First-principles data

compound; space group; system; experiment; method; remark; result
ScAgV₂O₇; C2; Nb substitutional on vanadium (Nb_V), 1 in every 6 substituted; -; DD-RSH-CAM; -; "calculated width of the largest electronic gap close to EF 5.172 eV; calculated electronic gap between occupied and empty levels 5.172 eV"
SnGe₈Si₃; C2; -; -; r2SCANh; -; "calculated width of the largest electronic gap close to EF 0.880 eV; calculated electronic gap between occupied and empty levels 0.880 eV"
SnGe₅Se₅Te; P3m1; -; -; HSE; -; "calculated width of the largest electronic gap close to EF 0.598 eV; calculated electronic gap between occupied and empty levels 0.598 eV"
SrLaAgS₂Te; Cmcm; -; -; PBEsol+D3(BJ); -; "calculated width of the largest electronic gap close to EF 1.044 eV; calculated electronic gap between occupied and empty levels 1.044 eV"
Cd₂HgZn₂S₅; Cm; neutral vacancy on the Zn sublattice (V_Zn) (site 1 of 2), 30-atom host supercell; -; HSE; -; "calculated width of the largest electronic gap close to EF 1.960 eV; calculated electronic gap between occupied and empty levels 0.000 eV"
Rb₂MgCdF₆; P4/mmm; neutral vacancy on the Cd sublattice (V_Cd), 40-atom host supercell; -; r²SCAN; doubtful; calculated width of the largest electronic gap close to EF 5.750 eV
Bi₃SbS₂Te₄; P1; neutral vacancy on the Te sublattice (V_Te) (next to 1 Bi and 2 Sb), 30-atom host supercell; -; LDA; -; "calculated width of the largest electronic gap close to EF 0.600 eV; calculated electronic gap between occupied and empty levels 0.600 eV"
GeC (germanium carbide); P6₃/mmc; -; -; SCAN; -; "calculated width of the largest electronic gap close to EF 0.563 eV; calculated electronic gap between occupied and empty levels 0.563 eV"
KNbO3; Pm; -; -; GAM; -; "calculated width of the largest electronic gap close to EF 1.609 eV; calculated electronic gap between occupied and empty levels 1.609 eV"
IrAlF₆; R3̄; Ru substitutional on Ir (Ru_Ir), 1 in every 4 substituted; -; r²SCAN; -; "calculated width of the largest electronic gap close to EF 1.427 eV; calculated electronic gap between occupied and empty levels 0.971 eV"
WMo₃S₃Se₅; Pm; -; -; HSE06+D3(BJ); -; "calculated width of the largest electronic gap close to EF 1.240 eV; calculated electronic gap between occupied and empty levels 1.240 eV"
eulytite (bismuth orthosilicate); -; Nb substitutional on Bi (Nb_Bi), 1 in every 8 substituted; undoped Bi4Si3O12 (I-43d): optical gap 4.35 eV (single crystal, transmission cut-off wavelength); HSE; -; "calculated width of the largest electronic gap close to EF 2.511 eV; calculated electronic gap between occupied and empty levels 1.823 eV; total magnetic moment per cell 2 μ_B; largest local spin magnetic moment μ_spin 1.501 μ_B"
Ag₃VSe₄; P4̄3m; neutral Se-on-Ag antisite defect (Se_Ag), 32-atom host supercell; -; HSE12s; -; "calculated width of the largest electronic gap close to EF 0.796 eV; calculated electronic gap between occupied and empty levels 0.796 eV; total magnetic moment per cell 1 μ_B; largest local spin magnetic moment μ_spin 1.141 μ_B"
MgZn₃Sn₂SO₇; P1; well-separated dopants; -; HSE; doubtful: the cells may differ in a second way, such as a distortion that only some of them made, so their differences needn't come from the stated change; "calculated width of the largest electronic gap close to EF 2.409 eV; calculated electronic gap between occupied and empty levels 2.409 eV"
NaHF₂ (sodium bifluoride); R3̄m; -; -; HSE06@PBE; -; "calculated width of the largest electronic gap close to EF 9.322 eV; calculated electronic gap between occupied and empty levels 9.322 eV"
KNa2AcI6; R3; neutral Ac-on-Na antisite (site 1 of 2), 30-atom cell; -; HSE03; -; "calculated width of the largest electronic gap close to EF 3.034 eV; calculated electronic gap between occupied and empty levels 0.864 eV; total magnetic moment per cell 2 μ_B; largest local spin magnetic moment μ_spin 0.307 μ_B"
MgZrRhAl; F4̄3m; Hg substitutional on Al (Hg_Al), 1 in every 8 substituted; -; r2SCAN+SOC; -; "calculated width of the largest electronic gap close to EF 0.583 eV; calculated electronic gap between occupied and empty levels 0.000 eV"
chalcopyrite copper aluminum ditelluride; -; Re substitutional on Cu (Re_Cu), 1 in every 10 substituted; undoped CuAlTe2 (I-42d): band gap 2.06 eV (approximate); HSE12s; doubtful; "calculated width of the largest electronic gap close to EF 0.642 eV; calculated electronic gap between occupied and empty levels 0.642 eV"
MnPdO₄; P2₁/c; Ag substitutional on Pd (Ag_Pd), 1 in every 6 substituted; -; HSE; -; "calculated width of the largest electronic gap close to EF 0.838 eV; calculated electronic gap between occupied and empty levels 0.838 eV; total magnetic moment per cell 1 μ_B; largest local spin magnetic moment μ_spin 2.674 μ_B"
HgP₂; Pna2₁; Cd substitutional on Hg (Cd_Hg), 12.5% Cd substitution; -; HSE; -; "calculated width of the largest electronic gap close to EF 1.930 eV; calculated electronic gap between occupied and empty levels 1.930 eV"
Hg3ZnS4; P-43m; neutral Hg vacancy, 32-atom cell; -; HSE; -; "calculated width of the largest electronic gap close to EF 1.182 eV; calculated electronic gap between occupied and empty levels 0.000 eV"
FeIn₂S₄ (iron indium sulfide); I4̄2m; -; FeIn2S4 (alloy, Fd-3m): band gap 1.38 eV (300 K, optical transmission); HSE; -; "calculated width of the largest electronic gap close to EF 1.745 eV; calculated electronic gap between occupied and empty levels 1.745 eV; largest local spin magnetic moment μ_spin 3.501 μ_B"
GeSb₄S₇; P3̄m1; neutral vacancy on the S sublattice (V_S) (site 1 of 4), 36-atom host supercell; -; HSE; -; "calculated width of the largest electronic gap close to EF 0.907 eV; calculated electronic gap between occupied and empty levels 0.907 eV"
MgTiIrGa; F4̄3m; Nb substitutional on Ti (Nb_Ti), 1 in every 16 substituted; -; vdW-DF-C09; -; "calculated width of the largest electronic gap close to EF 0.997 eV; calculated electronic gap between occupied and empty levels 0.000 eV"
Zn₇S₅Se₂; Imm2; neutral vacancy on the Se sublattice (V_Se), 28-atom host supercell; -; r²SCAN; -; "calculated width of the largest electronic gap close to EF 2.198 eV; calculated electronic gap between occupied and empty levels 2.198 eV"
Bi₄V₂O₁₁; P1̄; neutral vacancy on the O sublattice (v_O) (site 5 of 6), 34-atom host supercell; -; optB88-vdW; doubtful; calculated width of the largest electronic gap close to EF 1.728 eV
LiScI₄; C2/m; -; -; DSH; -; "calculated width of the largest electronic gap close to EF 3.589 eV; calculated electronic gap between occupied and empty levels 3.589 eV"
Ba6Ni5O15; R32; -; -; GGA-PBEsol; doubtful; calculated width of the largest electronic gap close to EF 0.312 eV
Li2O; Pnma; Si substituting for Li (4-fold site), 1 in 32; undoped Li2O (Fm-3m): band gap 8.0 eV (single crystal); HSE; -; "calculated width of the largest electronic gap close to EF 1.973 eV; calculated electronic gap between occupied and empty levels 1.890 eV; total magnetic moment per cell 1 μ_B; largest local spin magnetic moment μ_spin 0.085 μ_B"
InAl₅Sb₆; Cm; -; -; HSE; -; "calculated width of the largest electronic gap close to EF 1.425 eV; calculated electronic gap between occupied and empty levels 1.425 eV"
BaZn₂Sb₂; Pnma; -; -; HSE; -; "calculated width of the largest electronic gap close to EF 0.336 eV; calculated electronic gap between occupied and empty levels 0.336 eV"
Cd₈Se₅Te₃; Pm; Cl substitutional on Se (Cl_Se) (site 1 of 5), 1 in every 10 substituted; -; HSE; -; "calculated width of the largest electronic gap close to EF 0.991 eV; calculated electronic gap between occupied and empty levels 0.000 eV"